First-principles data

RuCo2Ni2 [#166], (0001)-plane biaxial strain: -0.8%
functional: r²SCAN
N(E) within ~0.2 eV of E_F: 1.030 states/eV per atom
DOS spin polarization near E_F: -35.31 %
max. atomic spin moment m_s: 1.942 μ_B
strain-induced change in total energy: 2.335 meV/atom
⟨σ_∥⟩ (tension positive): -4.359 GPa

TiTa2Sb [#131], same cell size and shape as TiV2Sb
functional: GGA-PBEsol
electrical resistivity at 300 K: 57.7 μΩ·cm

AgIn2 [#225]
functional: GGA-PBEsol
remark: without LO-TO splitting
highest optical phonon frequency at Γ: 132 cm⁻¹

Nb2CuGe [#123]
functional: GGA-PBEsol
N(E) within ~0.2 eV of E_F: 0.418 states/eV per atom
Fermi-surface average of v_F: 5.277 10⁵ m/s
Voigt–Reuss–Hill shear modulus: 52.63 GPa
E_VRH: 144.0 GPa
stiffness matrix element C11: 204.4 GPa
stiffness matrix element C12: 187.8 GPa

K6H4IBr [C2/m]
functional: r²SCAN
remark: doubtful
effective mass of electrons: 0.60 m_0

bismuth tetroxide [#15], uniaxial strain ε = -0.8% along [100]
functional: vdW-DF3-opt2
strain-induced change in total energy: 0.448 meV/atom
uniaxial stress (+ tensile, − compressive): -1.069 GPa

Ta10NiPt [#12]
functional: EAM (force field)
Voigt–Reuss–Hill shear modulus: 55.24 GPa
E_VRH: 149.8 GPa
maximum zone-centre vibrational frequency of the computational cell: 170.8 cm⁻¹
ν_VRH: 0.356
v_L (polycrystal): 3.881 km s⁻¹
transverse acoustic velocity v_T in polycrystalline form: 1.834 km s⁻¹

PdRh2 [Immm]
functional: LDA
average volume per atom: 13.6 Å³/atom

Zr3N2 [R-3m], -2.4% uniaxial strain along [1-100]
functional: PET-MAD-S 1.6 (machine-learned potential)
average volume per atom: 14.8 Å³/atom

ordered Sn0.25Ge0.75Se0.25Te0.75 [#6], (001)-plane biaxial strain: -1%
functional: r2SCAN+rVV10
length of lattice vector a: 4.687 Å
b lattice parameter: 4.069 Å
lattice constant c: 11.67 Å
crystallographic density D_x: 5.954 g/cc
mean NN distance: 2.696 Å
minimum first-shell distance around Ge: 2.518 Å

SrPd2As2 [#139]
functional: LDA
theoretical energy gap: 0.00 eV
observed: band gap 0 eV (a metal, no gap)

ordered In0.5Al0.5P [#59]
functional: r²SCAN
average volume per atom: 18.5 Å³/atom

barium aluminum tantalate [#47], same cell size and shape as Pb2AlTaO6
functional: HSE06
theoretical energy gap: 2.18 eV

Ga2AlB2P5 [#160]
functional: PET-OMat-S (machine-learned potential)
Voigt–Reuss–Hill shear modulus: 61.48 GPa
E_VRH: 152.9 GPa
stiffness matrix element C11: 176.5 GPa
stiffness matrix element C12: 51.33 GPa
stiffness matrix element C13: 52.33 GPa
stiffness matrix element C33: 237.3 GPa

LiTiNO [#187]
functional: r²SCAN
average volume per atom: 10.0 Å³/atom

Ti4ZnInN2 [#187]
functional: GGA-PBEsol
theoretical energy gap: 0.00 eV

Li3InMn4Sn4 [#107]
functional: MACE-MPA-0 (machine-learned potential)
maximum zone-centre vibrational frequency of the computational cell: 298.5 cm⁻¹

IrPdO4 [#65], (001)-plane biaxial strain: +2.25%
functional: HSE06
theoretical energy gap: 0.00 eV

H-phase Ti2AlN, (0001)-plane biaxial strain: -0.5%
functional: LDA
N(E) within ~0.2 eV of E_F: 0.465 states/eV per atom

Sr2TiAlO6 [#225]
functional: r²SCAN
remark: without LO-TO splitting
highest optical phonon frequency at Γ: 785 cm⁻¹

TiPdPb [#216]
functional: GLLB-SC
effective mass of electrons: 0.76 m_0

RbCsMgBr4 [#107]
functional: PET-OMat-S (machine-learned potential)
Voigt–Reuss–Hill shear modulus: 6.70 GPa
E_VRH: 17.39 GPa
stiffness matrix element C11: 27.32 GPa
stiffness matrix element C12: 7.84 GPa
stiffness matrix element C13: 8.12 GPa
stiffness matrix element C33: 26.58 GPa

PbZn4S3Se2 [#12]
functional: HISS+SOC
theoretical minimum direct band gap: 1.457 eV

ordered Mg0.5Zn0.5O [#115], (001)-plane biaxial strain: -2%
functional: SCAN
theoretical minimum direct band gap: 2.147 eV
observed: Mg0.5Zn0.5O (alloy, P63mc): band gap 4.5 eV (film)